{"compound": "B2 cobalt aluminide", "space_group": "Pm-3m, #221", "method": "DFT-LDA", "compression modulus [GPa]": 209, "lab value": "bulk modulus = 162 GPa"}
{"compound": "SmAlO3", "space_group": "Pnma", "method": "vdW-DF-cx", "compression modulus [GPa]": 193, "lab value": "bulk modulus = 198 GPa (orthorhombic perovskite, Brillouin scattering)"}
{"compound": "ferroelectric lithium niobate", "method": "r²SCAN0", "compression modulus [GPa]": 124, "lab value": "bulk modulus = 112 GPa"}
{"compound": "BiMn2O5", "space_group": "Pbam", "method": "r²SCAN+D3", "compression modulus [GPa]": 154, "lab value": "bulk modulus = 138 GPa (synchrotron powder XRD in diamond anvil cell)"}
{"compound": "β-sodium borohydride", "space_group": "P4_2/nmc, #137", "method": "MS2", "compression modulus [GPa]": 22, "lab value": "bulk modulus = 22.2 GPa (tetragonal)"}
{"compound": "lithium hydride", "space_group": "Fm-3m, #225", "method": "DFT-LDA", "compression modulus [GPa]": 41, "lab value": "bulk modulus = 32.35 GPa (298 K, adiabatic)"}
{"compound": "NiSO4·H2O", "space_group": "C2/c, #15", "method": "AM05, Reuss's bound, as under hydrostatic pressure", "compression modulus [GPa]": 60, "lab value": "bulk modulus = 63.4 GPa (single crystal, single-crystal XRD in a diamond-anvil cell to 2.3 GPa)"}
{"compound": "2H-tin disulfide", "space_group": "P-3m1, #164", "method": "PBE+D3", "compression modulus [GPa]": 35, "lab value": "bulk modulus = 27.9 GPa"}
{"compound": "hcp Y", "space_group": "P63/mmc", "method": "PBE0", "compression modulus [GPa]": 44, "lab value": "bulk modulus = 41 GPa (hcp)"}
{"compound": "hexagonal close-packed osmium", "method": "LAK", "compression modulus [GPa]": 403, "lab value": "bulk modulus = 380 GPa (hcp)"}
{"compound": "dolomite calcium magnesium carbonate", "space_group": "R-3, #148", "method": "PBE+D3, Reuss's bound, as under hydrostatic pressure", "compression modulus [GPa]": 89, "lab value": "bulk modulus = 94.1 GPa (dolomite, single crystal, high-pressure single-crystal X-ray diffraction)"}
{"compound": "otavite (cadmium carbonate)", "space_group": "R-3c, #167", "method": "B3LYP", "compression modulus [GPa]": 95, "lab value": "bulk modulus = 97 GPa (calcite structure, powder, 300 K, high-pressure energy-dispersive XRD)"}
{"compound": "Zn2Ca", "space_group": "Imma, #74", "method": "optB88-vdW", "compression modulus [GPa]": 46}
{"compound": "TbN", "space_group": "Fm-3m", "method": "optB86b-vdW", "compression modulus [GPa]": 169, "lab value": "bulk modulus = 176 GPa (high-pressure X-ray powder diffraction to 43 GPa)"}
{"compound": "alpha-chromium", "method": "PET-OMat, Reuss's bound at 300 K, on a structure that the potential relaxed and DFT didn't", "compression modulus [GPa]": 188, "lab value": "bulk modulus = 160 GPa (bcc)"}
{"compound": "Re2P", "space_group": "Pnma, #62", "method": "HSE06 hybrid DFT", "compression modulus [GPa]": 339, "lab value": "bulk modulus = 304 GPa (powder)"}